Computed values

When tetragonal silver cadmium zirconium sulfide Ag2CdZrS4 (I-42m, No. 121) (ε_biax = -0.5% in the (100) plane) is calculated with HSE06, the cell parameter along the c axis is 11.67 Å, the density ρ is 4.575 g/cm³, the mean NN distance is 2.474 Å, the minimum distance from S to its nearest neighbors is 2.420 Å, the maximum first-shell S–neighbour separation r_max is 2.571 Å and the out-of-plane strain normal to (100) is 0.758 %.
We ran r2SCAN+SOC on orthorhombic intermetallic MoNi5 (Cmmm, No. 65) and found that its V/N is 11.2 A^3/atom.
When orthorhombic intermetallic Sc3Zr2TiCo6 (Cmmm, No. 65) (ε_biax = +2.4% in the (001) plane) is calculated with r2SCAN (remark: doubtful; without LO-TO splitting), the highest Γ-point phonon frequency is 290 cm⁻¹.
We ran OFR2 on tetragonal intermetallic Ta3FeRh2 (P4/mmm, No. 123) and found that its electronic density of states near the Fermi level (within about 0.2 eV) is 0.958 states/eV per atom.
When CaAg3Ga2 (Cmmm) (+2% biaxial strain in the (001) plane) is calculated with r2SCAN (remark: doubtful), the strain energy is 6.109 meV/atom.
We ran r2SCAN+D3(BJ) on Ti2HgCl4 (C2/m) (at 1.5 GPa) and found that its maximum first-shell Ti–neighbour separation r_max is 2.757 Å and its ΔV/V is -6.958 %.
We ran PET-OMat-S (machine-learned potential) on orthorhombic intermetallic Nb3Pb (Cmcm, No. 63) (remark: without LO-TO splitting) and found that its highest Γ-point phonon frequency is 215 cm⁻¹.
When orthorhombic ordered Sn0.5Si2Ge1.5C (Imm2, No. 44) is calculated with HISS, the V/N is 17.0 A^3/atom.
When tetragonal Sr2MnTeO6 (I4/m, No. 87) is calculated with PBEsol+DMFT (remark: not the ground state), the maximum long-time d-shell magnetic moment in the paramagnetic phase is 4.770 μB and the largest instantaneous d-shell magnetic moment is 4.794 μB.
When cubic ordered Mg0.75Hg0.25Te (P-43m, No. 215) (at 8 GPa) is calculated with WC, the calculated Eg is 1.37 eV.
When Mg2Si (Fm-3m) (-2% biaxial strain in the (111) plane) is calculated with r2SCAN, the V/N is 20.4 A^3/atom. In the lab, unstrained Mg2Si (Fm-3m) shows a volume of 21.22 Å³/atom (diffraction).
When cubic intermetallic MgZnIn (F-43m, No. 216) is calculated with r2SCAN, the electronic density of states near the Fermi level (within about 0.4 eV) is 0.334 states/eV per atom.
When orthorhombic ordered AlP0.4As0.4Sb0.2 (Imm2, No. 44) is calculated with r2SCAN, the cell length a is 4.028 Å, the unit cell dimension b is 4.029 Å, the cell parameter along the c axis is 28.43 Å, the density ρ is 3.372 g/cm³ and the mean NN distance is 2.447 Å.
When orthorhombic tantalum rhodium boride TaRh2B4 (Immm, No. 71) is calculated with PBEsol, the V/N is 9.4 A^3/atom.
When tetragonal intermetallic Hf3Pt2Au (P4/mmm, No. 123) is calculated with r2SCAN (remark: doubtful), the V/N is 18.6 A^3/atom.
We ran OFR2 on trigonal intermetallic PtAu2 (P-3m1, No. 164) and found that its electronic density of states near the Fermi level (within about 0.2 eV) is 0.404 states/eV per atom and its mean Fermi velocity ⟨vF⟩ is 8.219 10⁵ m/s.